Computed values

rhombohedral Ba₂LaTaO₆ in R3̄, rhombohedral | r2SCAN | volume: 16.2 Å³/atom
orthorhombic Ti₅CN₄ in Immm, orthorhombic, -0.8% strain applied along the [001] axis | PBE | volume: 9.7 Å³/atom
monoclinic ordered Mg₀.₅Zn₀.₅O in C2/m, monoclinic | MACE-MPA-0 (machine-learned potential) | volume: 9.9 Å³/atom
orthorhombic Pb₃CdSeTe₃ in Amm2, orthorhombic | PBEsol | volume: 31.5 Å³/atom
Bi2InN3 in I4/mmm | PET-OMAD-S (machine-learned potential) | volume: 15.6 Å³/atom
tetragonal Sr₂ZrHfO₆ in I4/m, tetragonal | MACE-MPA-0 (machine-learned potential) | volume: 14.2 Å³/atom
10H-SiC in P3m1, -3.6% uniaxial strain along [0001] | PET-OMat-S (machine-learned potential) | volume: 10.2 Å³/atom; vs experimental value: unstrained SiC (P3m1): volume 10.34 Å³/atom (diffraction)
rhombohedral InGaPSb in R3m, rhombohedral, -2.4% strain applied along the [0001] axis | PET-OMat-S (machine-learned potential) | volume: 28.2 Å³/atom
Fe6TeSe5 in R3, at 2 GPa | PBE | volume: 17.2 Å³/atom
tetragonal Ti₂CN in P4/mmm, tetragonal, (100) in-plane biaxial strain of +0.5% | PBE | volume: 9.9 Å³/atom
A15 Nb3Ga in Pm-3n | PET-OMat-S (machine-learned potential) | volume: 17.5 Å³/atom; vs experimental value: volume 17.21 Å³/atom (diffraction)
trigonal Ag₃In in P3̄m1, trigonal, (0001) in-plane biaxial strain of -2.4% | LAK | volume: 20.5 Å³/atom; vs experimental value: unstrained Ag3In (Pm-3m): volume 17.79 Å³/atom (diffraction)
cubic Ti₃Ag in Pm3̄m, cubic, (001) in-plane biaxial strain of +1% | EAM (force field) | volume: 18.1 Å³/atom; vs experimental value: unstrained Ti3Ag (P4/mmm): volume 17.31 Å³/atom (diffraction)
monoclinic PbGeO₂ in Cm, monoclinic | rev-vdW-DF2 | volume: 17.6 Å³/atom
zinc-blende gallium arsenide in F4̄3m, cubic, (110) in-plane biaxial strain of +1.2% | PBE | volume: 24.2 Å³/atom; vs experimental value: unstrained GaAs (F-43m): volume 22.59 Å³/atom (diffraction)
ilmenite-type MnNiO₃, (0001) in-plane biaxial strain of +1.6% | PET-OMat-S (machine-learned potential) | volume: 10.1 Å³/atom
orthorhombic TiVSi₄ in F222, orthorhombic | PET-MAD-S 1.6 (machine-learned potential) | volume: 13.1 Å³/atom
cubic SnZrO₃ in Pm3̄m, cubic | PBE+U | volume: 14.5 Å³/atom
orthorhombic ordered MoSe₀.₅Te₁.₅ in Imm2, orthorhombic, (010) in-plane biaxial strain of +2% | rev-vdW-DF2 | volume: 25.2 Å³/atom
tetragonal Ba₃TaTi₂O₉ in P4/mmm, tetragonal, P = 9 GPa | r2SCAN | volume: 12.6 Å³/atom
tetragonal Ag₂InSbO₅ in P4mm, tetragonal | PET-OMAD-S (machine-learned potential) | volume: 14.5 Å³/atom
hexagonal Cu₂Cd₅ in P6₃/mmc, hexagonal | SevenNet-l3i5 (machine-learned potential) | volume: 19.0 Å³/atom
rhombohedral BAlSb₂ in R3m, rhombohedral | PET-OMat-S (machine-learned potential) | volume: 24.2 Å³/atom
monoclinic WTi₃Si₄ in Pm, monoclinic | MACE-MPA-0 (machine-learned potential) | volume: 14.4 Å³/atom